Simulation summary

2H-NbS2 [P6_3/mmc], sheet, 2 layers thick
functional: DFT (LDA)
calculated band-gap energy: 0.00 eV
experiment: bulk NbS2 (2H, P63/mmc): band gap = 0 eV (a metal, no gap)

WS2 [P6_3/mmc], sheet, 3 layers thick
functional: HSE06@PBE
calculated band-gap energy: 1.63 eV
experiment: WS2 (P63/mmc): optical gap = 1.98 eV (nanostructure, 1 layer, room-temperature photoluminescence)

AuCuSb2, (10-10) film, thickness ≈ 11 Å, In substituted for the outermost Sb
functional: PBE+D3
calculated band-gap energy: 0.00 eV

SnGe2Si [I2_12_12_1]
functional: HSE03
calculated band-gap energy: 0.59 eV